DFT results

SCAN run on titania-B(100) surface, slab thickness = 5.8 Å finished: ionization energy = 8.33 eV [lab value: TiO2 (anatase, I41/amd): ionisation energy = 7.3 eV (valence band maximum relative to vacuum)]
revPBE+D3(BJ) run on tetragonal GeSiO4(100) surface (space group P-42_1m), slab thickness = 6.5 Å finished: ionization energy = 8.36 eV
r2SCAN+rVV10 run on Sn3PbO4, neutral point defect Vac(Sn) (site 1 of 2) in a sheet, 32-atom host supercell (remark: doubtful) finished: ionization energy = 5.69 eV
DFT (PBEsol) run on monoclinic zirconium oxide(001) surface, slab thickness = 5.3 Å (remark: doubtful: a label or description may not fit the structure that was computed) finished: ionization energy = 7.09 eV
DFT (PBEsol) run on SbAsO4, Cl substituting for O (site 3 of 3) in a sheet, 1 in 16 finished: ionization energy = 5.47 eV
HSE06 hybrid DFT run on WSSe, neutral S vacancy in a sheet, 36-atom cell (remark: doubtful) finished: ionization energy = 5.42 eV
PBE+D3 run on rhombohedral Al2NP(11-20) surface (space group R3m), slab thickness = 10.3 Å finished: ionization energy = 4.87 eV
DFT (PBE) run on trigonal InGaSb2(11-20) surface (space group P3m1), slab thickness = 8.9 Å finished: ionization energy = 4.72 eV
r2SCAN+D3(BJ) run on monoclinic Bi2Sb2SeTe5 (space group Pm), two-dimensional (2D) nanosheet, 2 layers thick (remark: doubtful) finished: ionization energy = 5.21 eV
HSE06@PBE run on GaSe (space group P-6m2), sheet, 4 layers finished: ionization energy = 5.55 eV [lab value: GaSe (P-6m2): ionisation energy = 5.4 eV (ultraviolet photoemission in ultrahigh vacuum)]
DFT (PBEsol) run on LiBC5 (space group Amm2), (010) surface, 11.5 Å film finished: ionization energy = 5.25 eV
LAK run on Bi4Sb2Te4S5, two-dimensional (2D) nanosheet finished: ionization energy = 5.48 eV
HSE06@PBE run on rhombohedral BaHgO2(11-20) surface (space group R-3m), slab thickness = 8.4 Å finished: ionization energy = 5.43 eV
DFT-LDA run on wurtzite aluminium nitride(10-10) surface, slab thickness = 8.1 Å finished: ionization energy = 5.95 eV [lab value: AlN (P63mc): ionisation energy = 9.5 eV (air-exposed epitaxial film, unchanged after sputter and anneal, synchrotron ARUPS)]
DFT (PBEsol) run on HfTiO4 (space group Pmn21), (100) surface, 7.8 Å film finished: ionization energy = 7.43 eV
DFT (PBE) run on trigonal Hg2SeTe(11-20) surface (space group P3m1), slab thickness = 9.1 Å finished: ionization energy = 5.31 eV
HSE06@PBE run on monoclinic Ga4Te2SeS (space group Pm), two-dimensional (2D) nanosheet, 2 layers thick (remark: doubtful) finished: ionization energy = 5.64 eV
PW91 run on tetragonal Sc2AlN3(001) surface (space group I4/mmm), slab thickness = 6.5 Å finished: ionization energy = 3.06 eV
r2SCAN meta-GGA run on wurtzite indium(III) antimonide(10-10) surface, slab thickness = 12.0 Å finished: ionization energy = 4.73 eV [lab value: InSb (F-43m): ionisation energy = 4.9 eV]
rev-vdW-DF2 run on GeSb2SeTe3 (space group R3m), sheet, 1 layer (remark: doubtful) finished: ionization energy = 5.96 eV
rSCAN run on antifluorite dipotassium telluride(111) surface, slab thickness = 19.0 Å finished: ionization energy = 3.70 eV
RPBE run on rutile-type silicon dioxide(001) surface, slab thickness = 5.4 Å finished: ionization energy = 7.85 eV [lab value: SiO2 (amorphous): ionisation energy = 9.4 eV]
DFT (PBE) run on Ir2SbAsS2 (space group P21), (001) surface, 11.8 Å film finished: ionization energy = 4.93 eV
r2SCAN meta-GGA run on rhombohedral MgHgSeTe(11-20) surface (space group R3m), slab thickness = 4.4 Å finished: ionization energy = 5.87 eV
DFT-LDA run on orthorhombic disodium sulfide(010) surface (space group Pnma), slab thickness = 10.8 Å finished: ionization energy = 4.25 eV
vdW-DF run on NaYF4 (space group R-3m), (11-20) surface, 5.7 Å film finished: ionization energy = 8.01 eV
PBE+D3(BJ) run on RbBr (space group Pm-3m), (110) surface, 22.4 Å film finished: ionization energy = 5.24 eV
DFT (PBE) run on monoclinic CdHgZn2S4(010) surface (space group Cm), slab thickness = 7.9 Å finished: ionization energy = 5.86 eV
MS2 run on zinc-blende tin monocarbide(110) surface (space group F-43m), film thickness: 7.2 Å, termination: H finished: ionization energy = 4.72 eV
HSEsol run on orthorhombic LaTaN2O(110) surface (space group Fmmm), slab thickness = 11.2 Å finished: ionization energy = 5.39 eV
r2SCAN meta-GGA run on rhombohedral Y2ScGaN4(11-20) surface (space group R3m), slab thickness = 6.6 Å finished: ionization energy = 3.42 eV
HSE06 hybrid DFT run on ZrTiO4 (space group Pmma), (100) surface, 7.8 Å film finished: ionization energy = 7.67 eV